Computed values

- CaLa₅(110) surface (No. 123), 10.3 Å slab: DFT (PBEsol) calculated band gap 0.00 eV
- GaBN₂(112̄0) surface (No. 156), 8.6 Å slab: hybrid DFT (HSE06) calculated band gap 3.33 eV
- RhSn₂, (101)-cut slab, approx. thickness 11 Å, Ge instead of the outermost Sn: DFT (PBEsol) calculated band gap 0.00 eV
- Pb₃Sn₂Se₅(112̄0) surface (No. 166), 6.4 Å slab: HSE12 calculated band gap 0.30 eV
- WMoIrAg(010) surface (No. 25), 6.7 Å slab: hybrid DFT (HSE06) calculated band gap 0.00 eV
- BaIrIn₂(001) surface (No. 63), 16.1 Å slab: hybrid DFT (HSE06) calculated band gap 0.00 eV
- NaGeBiTe₃(112̄0) surface (No. 156), 4.3 Å slab: DFT (PBEsol) calculated band gap 1.25 eV
- Ga₇Al₃ (No. 12): rev-vdW-DF2 calculated band gap 0.00 eV
- BaIr₈P₄ (No. 87): HSEsol calculated band gap 0.00 eV
- Cr12IrRh3 (Fm-3): vdW-DF3-opt2 calculated band gap 0.00 eV
- Ag₃Cu, (110)-cut slab, thickness ≈ 8 Å, indexed as {100} in the underlying cubic cell, Zn substituted for the outermost Ag: DFT (PBEsol) calculated band gap 0.00 eV
- Mg₂Sc₂Ag₃(0001) surface (No. 166), 14.2 Å slab: BLYP calculated band gap 0.00 eV
- LaCuSO (No. 160): hybrid DFT (HSE06) calculated band gap 3.18 eV; vs experiment: LaCuSO (P4/nmm): band gap 3.1 eV
- ilmenite ZnSnO₃(0001) surface, 18.7 Å slab: HSE06@PBE calculated band gap 3.53 eV; vs experiment: bulk ZnSnO3 (R-3): band gap 3.7 eV (powder, optical absorption)
- LaRhNiSnSb (P4/nmm): HSE12s+SOC calculated band gap 0.00 eV
- Mg4Co (C2/c): hybrid DFT (HSE06) calculated band gap 0.00 eV